Rh4Ge4As2S7 [Cmc21]; DFT (PBEsol); density 6.18 g/cm³
intermetallic Y2Zn17 [#166]; PBEsol, at 300 K with vibrations; volume at 300 K with vibrations by PBEsol 15.44 Å³ per atom [lab value: volume 16.07 Å³/atom (diffraction)]
HgAg2SiSe4 [#7]; r²SCAN+rVV10; density 6.24 g/cm³; energy above competing phases 14 meV/atom; cohesive energy 3.14 eV/atom
cobalt gold nitride (Co3AuN) [#221]; r2SCAN meta-GGA; net moment 1.01 μB per atom
GeNb3Se3 [#176]; DFT (PBEsol); spin polarisation of the current, negative for the minority spin 0.0 %; ratio of the highest to the lowest plasma frequency 1.74
lithium mercury oxide (Li2HgO2) [#139]; an independent-particle absorption spectrum (r²SCAN+rVV10, shifted to HSE06's gap); electronic permittivity by independent particles 4.83; long-wave birefringence by independent particles 0.371; long-wave refractive index by independent particles 2.20; spread of the onset of absorption between polarisations 0.38 eV; computed height of the onset of absorption above the band gap 1.20 eV
ReAlSi [I4mm]; r²SCAN+rVV10; energy of formation -0.51 eV per atom
Mg2SbI [#166]; HSE06 hybrid DFT; computed band gap 0.34 eV
zirconium thallium carbide (Zr2TlC) [#194]; r2SCAN meta-GGA; volume 18.6 Å³ per atom
rubidium tin bromide (Rb2SnBr4) [#64]; HSE06 hybrid DFT; computed least direct gap 1.73 eV
tantalum boride (TaB) [#141]; r2SCAN meta-GGA; net moment 0.00 μB per atom
LaPdH4 [Cmcm]; DFT (PBEsol); density 6.73 g/cm³; states at Fermi level 0.15 per eV per atom